Simulation summary

Compound, Symmetry, Case, Theory, Remark, Result, observed
cubic LiCuZnMn3O8, #198, -, r²SCAN+U, -, modulus of elasticity in shear 67 GPa; Young's modulus of elasticity 177 GPa, -
monoclinic Ti2AuZnSb3, #8, -, r²SCAN+rVV10, -, E_f -0.37 eV atom⁻¹, -
Cs40Na10CrAg9Bi20, P-1, -, r²SCAN, -, volume 47.6 Å³ per atom, -
rhombohedral Sr2CrOsO6, #148, -, r²SCAN, -, largest atomic magnetic moment 2.22 μB; Js 0.00 T; energy of the lowest non-ferromagnetic order relative to the ferromagnetic state -263 meV per magnetic atom, "ordered moment 2.03 μB (for Cr, give or take 0.3, at 2 K, by neutron diffraction, on a powder), saturation moment per atom 0.022 μB (polycrystal, 4.5 K, vibrating-sample magnetometry up to 35 T)"
Fe2TaGa, Fm-3m, -, r²SCAN, -, theoretical density 11.30 g/cm^3; E_coh per atom 5.18 eV atom⁻¹; D(EF) 0.399 per eV per atom, -
orthorhombic Cu2TiO4, #74, -, r²SCAN+U, -, theoretical density 5.39 g/cm^3; energy relative to competing phases 119 meV/atom; D(EF) 0.22 per eV per atom, -
monoclinic SrY2BiSe6, #7, -, r²SCAN, -, theoretical density 5.58 g/cm^3; energy relative to competing phases 13 meV/atom; E_coh per atom 4.43 eV atom⁻¹, -
monoclinic LaBiZnO4, #14, -, r²SCAN+rVV10, -, theoretical density 7.77 g/cm^3; energy relative to competing phases 60 meV/atom; E_coh per atom 5.10 eV atom⁻¹, -
orthorhombic Sr2VO4F, #33, -, r²SCAN, -, E_f -3.29 eV atom⁻¹, -
tetragonal NaCu2ScF8, #124, -, r²SCAN+U, -, theoretical density 4.22 g/cm^3; energy relative to competing phases 3 meV/atom, -
orthorhombic MnScTiO5, #55, -, r²SCAN+U, -, largest atomic magnetic moment 3.33 μB; Js 0.00 T; energy of the lowest non-ferromagnetic order relative to the ferromagnetic state -22 meV per magnetic atom, -
tetragonal Cu8MnTa10F60, #87, -, r²SCAN+U, -, volume 24.4 Å³ per atom, -
(2-1-13)-oriented rhombohedral Ta6Ni7Sn7 surface, #146, spin-unpolarized, r²SCAN, -, surface energy σ 2.00 J m-2, -
rhombohedral Cu3SF, #155, -, r²SCAN+rVV10, -, theoretical density 5.64 g/cm^3; energy relative to competing phases 114 meV/atom; E_coh per atom 3.85 eV atom⁻¹, -
orthorhombic ScCrF5, #74, -, r²SCAN+U, the magnetic order is undecided, net magnetic moment μ 0.57 μ_B/atom, -
monoclinic NiB8, #12, -, r²SCAN, -, volume 7.6 Å³ per atom, -